Calculated properties

Compound  Symmetry  Case  Functional  Result  experiment
Bi3InSb2Te9  Cm  -  HSE06+D3(BJ)  effective mass of electrons 0.39 m_e  -
V (vanadium)  Im-3m  (111)-oriented surface, film 3.4 angstroms in thickness  HSE12  electronic DOS in a window of about ±0.2 eV centered on the Fermi energy 0.485 states/eV per atom  -
TaWGeSi3  P4mm  neutral Si vacancy defect (next to 1 Ge, 4 Si, 1 Ta and 4 W), supercell of 24 atoms  r2SCAN meta-GGA  average nearest-neighbor outward relaxation at the defect site 0.006 Å; greatest distance moved by any host atom 0.203 Å  -
GaS (gallium(II) sulfide)  R-3m  -  B1WC  calculated maximum gap around the Fermi energy 2.461 eV; calculated HOMO-LUMO energy gap ΔE_HL 2.461 eV  GaS (3-layer polytype, R-3m): band gap 2.55 eV (film, room-temperature photoluminescence)
ScRu2Ga2  P4/mbm  (100)-oriented surface, film 10.6 angstroms in thickness  r2SCAN meta-GGA  electronic DOS in a window of about ±0.2 eV centered on the Fermi energy 0.483 states/eV per atom  -
Cr9Co2Ir  Immm  -  MACE-MPA-0 (machine-learned potential)  Voigt–Reuss–Hill shear modulus 95.63 GPa; modulus of elasticity (Hill average) 241.2 GPa; maximum zone-centre vibrational frequency of the computational cell 240.3 1/cm; formation energy referenced to the Immm phases of Cr3Ir and Cr3Co -1.223 meV/atom; ν (Hill average) 0.261; polycrystalline longitudinal sound velocity 5.694 km s⁻¹  -
PdNi5  P-62m  -  r2SCAN meta-GGA  unit cell dimension a 4.351 Å; cell length c 4.165 Å  -
MnSn2 (manganese distannide)  I4/mcm  substitutional Ru on the Mn site, 12.5% Ru substitution  r2SCAN meta-GGA  electronic DOS in a window of about ±0.4 eV centered on the Fermi energy 0.453 states/eV per atom; DOS spin polarization near E_F -14.23 %; net μ_spin per cell 18.86 μ_B; max. atomic spin moment m_s 3.174 μ_B  -